monoclinic Cu$_2$SiSe$_3$ (space group Cc, no. 9); r²SCAN+rVV10; average volume per atom: 20 Å³ per atom
Li2BaI4 (space group I422); r²SCAN+rVV10; magnetic moment per atom: 0.0 μ_B/atom
hexagonal HgTiTe$_2$ (space group P6$_3$/mmc, no. 194); r²SCAN; magnetic moment per atom: 0.0 μ_B/atom
trigonal Ho$_3$Ir$_2$Pt (space group P-3m1, no. 164); r²SCAN; energy above the convex hull of competing phases: 29 meV/atom
hexagonal BaIrBe$_2$ (space group P6/mmm, no. 191); r²SCAN; calculated bandgap energy: 0.0 eV
marcasite CoS$_2$; r²SCAN; average volume per atom: 14 Å³ per atom; vs experiment: CoS2 (Pa-3): volume 14.16 Å³/atom (295 K, diffraction)
Zn4Si2O7(OH)2·H2O (space group Imm2); HSE06; calculated bandgap energy: 5.2 eV
Ti Σ7(21-30) GB + Ca + Cl; PBE; boundary energy σ$_{GB}$: -0.382 J m⁻²; grain boundary segregation energy: -1.15 eV per solute; segregation energy E$_{seg}$ of the most weakly bound solute atom: -1.03 eV
InP: InP with 2 N added, and 2 In and 1 P removed, structure 43dad5; our DFT code (PBEsol); energy change from the start: 0.08 eV
cubic perovskite CsSrCl$_3$; r²SCAN+rVV10; magnetic moment per atom: 0.0 μ_B/atom
cubic VFe (space group Pm-3m, no. 221); r²SCAN+rVV10; formation energy per atom: -0.1 eV per atom
Si: the Si(001) surface with 1 Cl, 1 Ge and 3 H added, structure 1fb5ae; r²SCAN; energy change from the start: -4.28 eV
ZnO doped with lithium (10^16.3 cm⁻³) and bismuth (10^16 cm⁻³) at a growth temperature of 600 °C and an anion share of 1; VASP (PBEsol with hybrid band edges); E$_F$ (T = 300 K): 1.09 eV; thermal ionisation energy of the acceptor: 0.400 eV; log₁₀(solubility/cm⁻³): 17.84; dopant supersaturation: -0.177 eV
10^19.85 cm⁻³ Mg-doped CuAlO$_2$ from growth at 1080 °C, Cu share 0 and anion share 1; our DFT code (r²SCAN) (remark: in holes, at the solubility limit); doping limit in cm⁻³ (log10): 20.68
HfO2: polar orthorhombic HfO2 with 1 O, 1 Si, 1 Y and 1 H added, and 2 Hf removed, in charge state −2, structure deeffa; r²SCAN; energy change from the start: -0.63 eV
hexagonal HgAs$_2$O$_3$ (space group P6/mmm, no. 191); optB86b-vdW; formation energy per atom: -0.9 eV per atom